Calculated properties

Cd2SSe (space group P-4m2, #115) (+2% uniaxial strain along [001], other dimensions held) was studied in WC, where its theoretical smallest valence-to-conduction band gap at the same k-point equals 0.590 eV.
Within PBEsol+D3(BJ), perovskite KMgF3 (space group Pm-3m) (at 9 GPa) is found to have a theoretical band gap Eg of 8.05 eV.
LaIrSi3 (space group I4mm) was studied in r²SCAN, where its formation enthalpy equals -0.89 eV atom⁻¹.
AuKTe (space group P63/mmc, #194) was studied in GGA-PBEsol, where its shear modulus (VRH average) equals 16.81 GPa, its E_Hill equals 42.92 GPa, its C11 equals 96.66 GPa, its C12 equals 50.04 GPa, its C13 equals 10.49 GPa and its C33 equals 27.31 GPa.
Cu2CoTi (space group P4mm, #99) was studied in r²SCAN, where its ρ0 × λ (∥ c) equals 52.21 10⁻¹⁶ Ω m².
Within optB88-vdW, scheelite WSrO4 is found to have a theoretical band gap Eg of 4.30 eV.
Rb3CsH4 (space group Pm-3m, #221) was studied in PET-OMAD-S (machine-learned potential), where its polycrystalline shear wave velocity equals 1.645 km s⁻¹ and its θD from elastic constants equals 178.1 K.
Within GGA-PBE, SnSiO3 (space group R-3) is found to have an average electron effective mass of 0.84 m₀.
cubic ZnS was studied in GGA-PBEsol, where its cell volume per atom equals 19.3 Å³/atom. Measurements on it find a volume of 20.51 Å³/atom (diffraction).
Within PET-OMat-S (machine-learned potential), YSeF (space group R-3m, #166) is found to have a cell volume per atom of 22.3 Å³/atom. As measured, YSeF (Pnma) has a volume of 21.28 Å³/atom (diffraction).
B3 AlSb (+3% biaxial strain in the (001) plane) was studied in PET-OMat-S (machine-learned potential), where its cell volume per atom equals 31.1 Å³/atom. Experiment gives unstrained AlSb (F-43m) a volume of 28.86 Å³/atom (diffraction).
Within LDA, B2 AlCo (remark: without LO-TO splitting) is found to have a highest phonon wavenumber at q = 0 (without LO–TO splitting) of 347 cm⁻¹.